{"formula": "copper disulfide", "sg": "Pnnm", "xc": "r²SCAN+rVV10", "volume [Å³/atom]": 16.1, "experimental value": "CuS2 (P21): volume = 15.46 Å³/atom (293 K, diffraction)"}
{"formula": "Ga4GeSb2Se", "sg": "I-4", "xc": "r2SCAN meta-GGA", "volume [Å³/atom]": 26.2}
{"formula": "Mg3SrGeN4", "sg": "Cm", "xc": "r2SCAN meta-GGA", "volume [Å³/atom]": 13.1}
{"formula": "silicon monotelluride", "sg": "R-3m", "xc": "r²SCAN+rVV10", "volume [Å³/atom]": 25.9}
{"formula": "GaMg2CuS4", "sg": "I-42m", "xc": "r²SCAN+rVV10", "volume [Å³/atom]": 20.4}
{"formula": "magnesium hafnate", "sg": "R3c", "xc": "r²SCAN0", "volume [Å³/atom]": 11.2}
{"formula": "HfCr2", "sg": "Fd-3m", "case": "no spin", "xc": "r2SCAN meta-GGA", "volume [Å³/atom]": 14.6}
{"formula": "rock-salt ScBi", "sg": "Fm-3m", "xc": "r²SCAN+rVV10", "volume [Å³/atom]": 26.8}
{"formula": "HfV2O6", "sg": "P42/mnm", "xc": "r²SCAN+U", "volume [Å³/atom]": 10.7}
{"formula": "MnCuCs2Cl6", "sg": "C2/m", "xc": "r²SCANh", "volume [Å³/atom]": 28.2}
{"formula": "Ta2VO6", "sg": "P42/mnm", "xc": "r2SCAN meta-GGA", "volume [Å³/atom]": 11.5, "experimental value": "volume = 11.05 Å³/atom (diffraction)"}
{"formula": "ordered ZnTe0.2Se0.8", "sg": "I-4m2", "xc": "HSE06+D3", "volume [Å³/atom]": 23.2}
{"formula": "Sn5Cu6", "sg": "C2/c", "xc": "r2SCAN meta-GGA", "volume [Å³/atom]": 17.7, "experimental value": "volume = 17.78 Å³/atom (diffraction)"}
{"formula": "SrZrO3", "sg": "Pnma", "xc": "HSE06 hybrid DFT", "volume [Å³/atom]": 13.8, "experimental value": "volume = 13.79 Å³/atom (diffraction)"}
{"formula": "A15 IrV3", "xc": "r2SCAN meta-GGA", "volume [Å³/atom]": 13.4, "experimental value": "volume = 13.70 Å³/atom (diffraction)"}
{"formula": "Nb2Zr6O17", "sg": "C2", "xc": "r2SCAN meta-GGA", "volume [Å³/atom]": 10.8}